r²SCANh predicts that a neutral N vacancy (site 1 of 2) in boron nitride (BN) (space group P-6m2) (36-site supercell) has a calculated largest spacing between adjacent energy levels near the Fermi level of 2.785 eV, a calculated gap between the highest occupied and lowest unoccupied levels of 0.959 eV, a total spin moment per cell of 1 μ_B and a maximum local spin moment of 0.103 μ_B. In experiments on undoped BN (P-6m2), the optical gap is 6.04 eV (deep-UV cryogenic micro-photoluminescence of the exciton).